Simulation summary

Ca3Bi2Te6 (R-3m)
functional: Boltzmann equation in r²SCAN+rVV10
share of the lattice thermal conductivity that is tunnelling between modes at 300 K by the Boltzmann equation in r2SCAN: 8.63 %
mean width of the phonons, as a share of their frequency, at 300 K by the Boltzmann equation in r2SCAN: 1.48 %
mean lattice thermal conductivity at 300 K by the Boltzmann equation in r2SCAN: 1.95 W/(m K)

LaRh2Ge2 (I4/mmm)
functional: HSE06, intrinsic part, bands filled at 300 K
spin Hall conductivity in HSE06: 23 ħ/e S/cm
spin Hall conductivity in HSE06 with the spin along its own flow: 19 ħ/e S/cm

Sc$_{2}$YN$_{3}$ (P$\bar{3}$m1)
functional: r2SCAN meta-GGA
lattice thermal conductivity along c at 300 K by the Boltzmann equation in r2SCAN: 14.85 W/(m K)

Ta2C (P-31m)
functional: the Boltzmann equation for a metal (r²SCAN, scaled by Ziman's formula, with PBEsol's spin-orbit correction)
phonon-limited resistivity at 77 K by Ziman's formula in r2SCAN, with any correction for spin-orbit coupling: 5.98 μΩ cm

SnOs (P2$_{1}$3)
functional: HSE06 hybrid DFT
computed least direct gap: 0.67 eV

C49 hafnium digermanide (001) surface
functional: r2SCAN meta-GGA
work function: 4.26 eV

c-boron arsenide
functional: DD-RSH-CAM with spin-orbit coupling
computed excess of the least direct gap over the band gap by DD-RSH-CAM: 2.21 eV

In$_{2}$BaSb$_{4}$ (Pnma)
functional: r2SCAN meta-GGA
shear modulus: 20 GPa
Young's modulus: 51 GPa

Hf$_{3}$P (P4$_{2}$/n)
functional: r2SCAN meta-GGA
bulk modulus: 146 GPa

AsSe$_{2}$ (C2)
functional: HSE06 hybrid DFT
computed band gap: 1.96 eV

SrO2 (I4/mmm)
functional: r²SCAN+rVV10
bulk modulus: 92 GPa

MgZn2Se3 (Cmc21)
functional: HSE06 hybrid DFT
complexity factor of the electrons in HSE06: 1
electron mass in HSE06, in the lightest direction: 0.16 mₑ
electron mass in HSE06, in the heaviest direction: 0.18 mₑ
least vertical distance from the electrons' band to the next, near its edge, in HSE06: 0.98 eV
assured complexity factor of the electrons in HSE06: 1
assured density-of-states mass of the electrons in HSE06: 0.16 mₑ

C15 Co$_{2}$Hf (Fd$\bar{3}$m)
functional: r²SCAN+DMFT at 600 K with a fixed double counting, paramagnetic, with an assumed rate for phonons
remark: with mostly assumed scattering
resistivity at 600 K by DMFT: 53.2 μΩ cm
paramagnet's Seebeck coefficient at 600 K by DMFT: -24 μV/K

ScSi (scandium monosilicide) (Pnma)
functional: r2SCAN meta-GGA
bulk modulus: 107 GPa

WMn2B4 (Immm)
functional: r2SCAN meta-GGA
width of the hyperbolic range of photon energy: 0.00 eV
chroma C*: 2
lightness L*: 78
redness a*: 1
yellowness b*: 2
least plasma energy over polarisations: 4.20 eV

Pb$_{4}$Zr$_{3}$TiO$_{12}$ (PZT 75/25) (Pm)
functional: HSE06 hybrid DFT
net moment: 0.00 μB per atom

Ga2AlN3 (Cmc21)
functional: r2SCAN meta-GGA
computed band gap: 3.19 eV
experiment: Ga2AlN3 (alloy, P63mc): band gap 4.09 eV (film, photoluminescence peak)

Sn$_{2}$ZnCdAs$_{4}$ (I$\bar{4}$)
functional: r²SCAN+rVV10
lattice thermal conductivity in its best direction at 300 K by the Boltzmann equation in r2SCAN: 10.30 W/(m K)

ordered Cd$_{0.25}$Zn$_{0.75}$O (P$\bar{4}$3m)
functional: phonons at Γ and the response to a field (r²SCAN+rVV10)
static permittivity, as AMSET was given it: 10.1
polar phonon's effective energy: 64 meV

Al$_{2}$CuAgSe$_{4}$ (110) surface (I$\bar{4}$)
functional: r2SCAN meta-GGA
surface energy: 0.64 J/m²

C$_{6}$O$_{3}$N$_{6}$ (P2$_{1}$)
functional: r²SCAN+rVV10
net moment: 0.00 μB per atom

TiNi4P2 (P42/mnm)
functional: r2SCAN meta-GGA
shear modulus: 78 GPa
Young's modulus: 208 GPa

RhLa$_{3}$O$_{6}$ (P2$_{1}$/c), temperature: 300
functional: r2SCAN meta-GGA
lattice thermal conductivity in its best direction at 300 K by the Boltzmann equation in r2SCAN: 2.01 W/(m K)
mean lattice thermal conductivity with one isotope of each element at 300 K by the Boltzmann equation in r2SCAN: 1.98 W/(m K)
share of the heat-carrying phonons' scattering that is by four-phonon collisions at 300 K by the Boltzmann equation in r2SCAN: 5.6 %
free path beyond which half of the heat is carried at 300 K by the Boltzmann equation in r2SCAN: 23.5 nm
lattice thermal conductivity along a at 300 K by the Boltzmann equation in r2SCAN: 1.96 W/(m K)
lattice thermal conductivity along b at 300 K by the Boltzmann equation in r2SCAN: 2.01 W/(m K)

GaGeO$_{3}$ (P$\bar{3}$1m)
functional: HSE06 hybrid DFT
volume: 12.4 Å³ per atom